Formula	Space group	Case	Theory	Remark	Result	expt.
Cu$_4$SrP$_2$	R-3m	-	PBEsol	-	atomic volume 15.2 Å3/atom	-
ordered K$_{0.5}$Na$_{0.5}$InI$_{0.5}$Br$_{1.5}$	Pm	-	PET-OMAD-S (machine-learned potential)	-	B$_0$ 17 GPa	-
CuYGe	P6$_3$mc	cell parameters taken from YAuGe	HSE06	-	lowest ω$_{opt}$(Γ) (< 0 if imaginary) 82.21 1/cm	-
Cu$_2$LaMg	Fm-3m	(111) in-plane biaxial strain of +1.2%	r²SCAN+SOC	doubtful	E$_{strain}$ -0.469 meV/atom	-
ZnCoLa	P-6m2	cell parameters taken from LaIrZn	PBEsol	-	net magnetic moment μ 0.00 μB per atom	-
Ga$_3$In$_2$P$_3$Se$_3$	Pmm2	-	HSE06	-	m$_e$* 0.14 mₑ	-
MgSnF6	R-3	-	evGW0@r²SCAN	-	theoretical E$_g$ (direct) 10.61 eV	-
Li3Ga3SSe5	Cm	-	PBEsol+D3	-	density of states within about 0.4 eV of the Fermi energy 0.451 states/eV per atom	-
AgAlSTe	I212121	on the lattice of AgGaSTe	GW (G0W0@HSE06)	-	theoretical E$_g$ (direct) 2.403 eV	-
LiI	P-3m1	-	vdW-DF2	-	atomic volume 34.6 Å3/atom	LiI (Fm-3m): volume 27.00 Å³/atom (diffraction)
MgZrIrIn	F-43m	+3% biaxial strain in the (001) plane	r2SCAN	-	theoretical E$_g$ (direct) 1.504 eV	-
La$_2$AsSe	Pmmn	-	PBEsol	-	density of states within about 0.2 eV of the Fermi energy 0.371 states/eV per atom; G$_{VRH}$ 41.09 GPa; VRH Young's modulus 104.1 GPa; ν$_{VRH}$ 0.267; longitudinal acoustic velocity (polycrystalline average) 4.489 km s⁻¹; polycrystalline transverse sound velocity 2.530 km s⁻¹	-
HgF$_2$	Pnma	[100] axis strained uniaxially by +1%	PET-OMAD-S+D3(BJ) (machine-learned potential)	-	atomic volume 12.7 Å3/atom	unstrained HgF2 (Fm-3m): volume 14.17 Å³/atom (diffraction)
PdCs$_2$H$_6$	Fm-3m	under 3 GPa pressure	r2SCAN	-	theoretical E$_{gap}$ 3.52 eV	-
Rb$_2$SCl$_6$	Fm-3m	[111] axis strained uniaxially by -0.5%	B1WC	-	theoretical E$_{gap}$ 3.03 eV	-
SnTi$_2$Zr$_2$Sb	I4mm	-	r2SCAN	-	atomic volume 20.7 Å3/atom	-
L12 PbPt$_3$	Pm-3m	-	rVV10	-	atomic volume 18.3 Å3/atom	volume 16.71 Å³/atom (diffraction)
CdNa$_2$KH$_5$	Immm	-	optB88-vdW	-	theoretical E$_g$ (direct) 2.054 eV	-
InBN$_2$	P-4m2	-	PBEsol	-	reciprocal of the direction-averaged inverse hole effective mass 0.301 mₑ; G$_{VRH}$ 114.0 GPa; VRH Young's modulus 291.4 GPa; elastic stiffness constant C$_{11}$ 398.4 GPa; elastic stiffness constant C$_{12}$ 72.90 GPa	-
ordered Cs$_{0.25}$Rb$_{0.5}$K$_{0.25}$H	P4/mmm	-	MS1	-	E$_f$ -0.25 eV atom⁻¹	-
AgGeSeS$_2$	C2/m	(001) in-plane biaxial strain of +1.5%	optB88-vdW	-	density of states within about 0.2 eV of the Fermi energy 0.605 states/eV per atom	-
SrBa$_2$S$_3$	P-3m1	-	r2SCAN	-	atomic volume 31.2 Å3/atom	-
W$_5$ZrN$_6$	P-3m1	-	r2SCAN	-	atomic volume 10.5 Å3/atom	-
ordered Ga$_{0.4}$Al$_{0.6}$P$_{0.4}$Sb$_{0.6}$	R3m	-	PBEsol	-	elastic stiffness constant C$_{13}$ 32.49 GPa; elastic stiffness constant C$_{33}$ 128.1 GPa; elastic stiffness constant C$_{44}$ 30.04 GPa; ν$_{VRH}$ 0.264; Vickers hardness H$_V$ from an empirical formula 5.329 GPa; longitudinal acoustic velocity (polycrystalline average) 5.081 km s⁻¹	-